DFT results

Calculations on RbK3F4 [No. 221] with rSCAN yield an electron effective mass of 0.53 electron masses.

With PBE, we obtain for MgZnF4 [I41md] an electron effective mass of 0.50 electron masses.

With PW91, we obtain for GaScInN3 [No. 107] an electron effective mass of 0.12 electron masses.

In experiments on ZnS (P63mc), the electron mass is 0.28 m_e (experimental value quoted from Madelung's 1992 compilation). With SCAN, we obtain for hexagonal zinc(II) sulfide an electron effective mass of 0.20 electron masses.

As measured, ZnTe (F-43m) has an electron mass of 0.12 m_e (cubic (Td), single crystal). Calculations on ZnTe [F-43m] with PBEsol yield an electron effective mass of 0.08 electron masses.

Calculations on Cd2HgSSe2 [I-4m2] with r2SCAN yield an electron effective mass of 0.06 electron masses.

With PBEsol, we obtain for cubic potassium bismuthide (remark: doubtful: the gap is so narrow that the bands may be inverted) an electron effective mass of 0.04 electron masses.

With PBE, we obtain for Tl2SiF6 (thallium(I) hexafluorosilicate) [No. 225] an electron effective mass of 0.57 electron masses.